With BEEF-vdW, we obtain for GaAlZn2Ag2Se6 in P1, #1 (remark: doubtful: the gap is so narrow that the bands may be inverted) a m_e* of 0.08 m_0.
With HISS, we obtain for a neutral vacancy on the Fe sublattice in intermetallic EuFe4Al8 in I4/mmm, #139 (26-atom cell) a density of states within about 0.4 eV of the Fermi energy of 0.260 states/eV per atom, an electron spin polarization in an energy window around E_F of -17.51 %, a total magnetic moment per cell of 31.7 Bohr magnetons and a highest spin magnetic moment among all atomic sites of 6.910 Bohr magnetons.
Calculations on a Sb atom occupying a Ge lattice site in GaMo4GeC2 in P-6m2, #187 (1 in 4) with DFT (PBEsol) yield a density of states within about 0.4 eV of the Fermi energy of 0.580 states/eV per atom.
With SOGGA, we obtain for the (001) facet of intermetallic Ca4PdIn in C2/c, #15 (5.6 Å film) a vacuum work function of 2.74 eV.
With HSE12, we obtain for ZrSrPI in R3m, #160 a density of states within about 0.2 eV of the Fermi energy of 0.226 states/eV per atom and a ⟨v_F⟩ of 1.989 10⁵ m/s.
Calculations on intermetallic Co4FePtNi12 in P-1, #2 with SOGGA11 yield a calculated bandgap energy of 0.00 eV.
With TASK, we obtain for intermetallic AgCu7 in Cmmm, #65 a density of states within about 0.4 eV of the Fermi energy of 0.260 states/eV per atom.
Calculations on Mg5Pt6Al in Immm with r2SCAN meta-GGA yield an a of 4.176 Å, a length of lattice vector b of 6.980 Å and a c lattice constant of 12.52 Å.
Calculations on the (001) facet of tantalum antimonide (Ta5Sb4) in I4/m, #87 (5.3 Å film) with r2SCAN meta-GGA yield a calculated bandgap energy of 0.00 eV.
With r2SCAN+rVV10, we obtain for a neutral vacancy on the P sublattice (3-fold site) in lanthanum nickel phosphide (La2Ni3P4) in P-4m2, #115 (36-atom cell) a density of states within about 0.4 eV of the Fermi energy of 0.418 states/eV per atom.
Calculations on calcium copper platinum germanide (CaCuPtGe2) in I-4m2, #119 with HSE12+SOC yield a calculated bandgap energy of 0.00 eV.
Calculations on intermetallic Ca3Ag8Ga in Cm, #8 with r2SCAN meta-GGA yield a density of states within about 0.4 eV of the Fermi energy of 0.412 states/eV per atom.
With DFT (PBEsol), we obtain for La8RuIrPt2 in P2/m a density of states within about 0.4 eV of the Fermi energy of 1.038 states/eV per atom.
With r2SCAN meta-GGA, we obtain for a neutral vacancy on the F sublattice (site 2 of 3) in monoclinic YKRb2F6 (40-atom cell) a calculated largest gap near E_F of 5.715 eV and a calculated gap between the highest occupied and lowest unoccupied levels of 1.015 eV.
With DFT (PBEsol), we obtain for the (001) facet of La5P4S in I4/mmm, #139 (14.9 Å film) a vacuum work function of 3.38 eV.
Calculations on the (010) facet of intermetallic Nb5Al in Cmmm, #65 (6.8 Å film) with DFT-LDA yield a vacuum work function of 4.49 eV.
Calculations on YNbO4 in P2/c with BLYP yield a hole effective mass m_h* harmonically averaged over directions of 1.780 m_0.
With DFT (PBEsol), we obtain for the (10-10) facet of iron germanide (Fe2Ge) in P-62m, #189 (17.1 Å film) a density of states within about 0.2 eV of the Fermi energy of 0.767 states/eV per atom, an electron spin polarization in an energy window around E_F of -57.48 % and a highest spin magnetic moment among all atomic sites of 2.550 Bohr magnetons.
With PET-OMAD-S (machine-learned potential), we obtain for a Bi atom occupying a S lattice site in InS (indium monosulfide) in Pnnm, #58 (1 in 16) (remark: doubtful: it relaxed to a cell whose proportions differ from the given one's by over 8%) a substitution energy E_sub of 2.18 eV.
Calculations on a Bi atom occupying a Ge lattice site in HfSr3Ge2O9 in P-3m1, #164 (1 in 6) with DFT (PBEsol) yield a total magnetic moment per cell of 0.926 Bohr magnetons and a highest spin magnetic moment among all atomic sites of 0.140 Bohr magnetons.
Calculations on intermetallic Ba2Au3 in R-3m, #166 with TM yield a density of states within about 0.4 eV of the Fermi energy of 0.504 states/eV per atom.
Calculations on the (010) facet of vanadium nickel germanide (VNiGe) in P21/m, #11 (8.1 Å film) with r2SCAN meta-GGA yield a calculated bandgap energy of 0.00 eV.
With sX-LDA, we obtain for the (010) surface of Cd2HgSSe2 in Cmc21 (3.7 Å film) a calculated lowest direct band-gap energy E_dir of 2.111 eV.
Calculations on a neutral Mo-on-W antisite defect (next to 12 Co, 1 Mo and 3 W) in intermetallic NbW2MoCo8 in P3m1, #156 (36-atom cell) with DFT (PBEsol) yield a density of states within about 0.4 eV of the Fermi energy of 1.496 states/eV per atom.
Calculations on a neutral In-on-Al antisite defect in intermetallic ZrZnInAl in Pmmm, #47 (32-atom cell, from the pure elements) with r2SCAN meta-GGA yield an E_f of 0.32 eV.
With HSE06 hybrid DFT, we obtain for GaNbO4 (gallium niobate) in P2/c, #13 a V/N of 10.6 Å³ per atom. Measurements on GaNbO4 (C2) find a volume of 12.59 Å³/atom (diffraction).
Calculations on Al5In2P2As5 in Cm, #8 with BEEF-vdW yield a calculated largest gap near E_F of 1.038 eV and a calculated gap between the highest occupied and lowest unoccupied levels of 1.038 eV.
With DFT (PBEsol), we obtain for Cd substituting for Ag in Au3Ag2Sn2 in C2/m (1 in 8) an a of 11.65 Å, a length of lattice vector b of 3.687 Å, a c lattice constant of 6.728 Å, a mean dopant–neighbour distance over the 12 closest atoms of 3.099 Å and an atomic volume change ΔΩ/Ω_0 of 2.681 %.
With r2SCAN meta-GGA, we obtain for the neutral Al self-interstitial in intermetallic Sr2Zn7Al in P-4m2, #115 (30-atom cell) a maximum host-atom displacement of 2.936 Å.
With MACE-MPA-0 (machine-learned potential), we obtain for ZrNbRuC in P-6m2 a G_Hill of 64.35 GPa, an isotropic Young's modulus in the Voigt–Reuss–Hill (VRH) scheme of 174.1 GPa, a second-order elastic constant C11 of 297.5 GPa, a second-order elastic constant C12 of 127.9 GPa, a second-order elastic constant C13 of 151.3 GPa and a second-order elastic constant C33 of 327.4 GPa.
With r2SCAN meta-GGA, we obtain for Cu2SrAsSb in P4/nmm, #129 a density of states within about 0.4 eV of the Fermi energy of 0.341 states/eV per atom.
Calculations on beta-Cr2N in P-31m with HSE12s yield a calculated bandgap energy of 0.00 eV. Experiment gives it a band gap of 0 eV (metallic, no gap).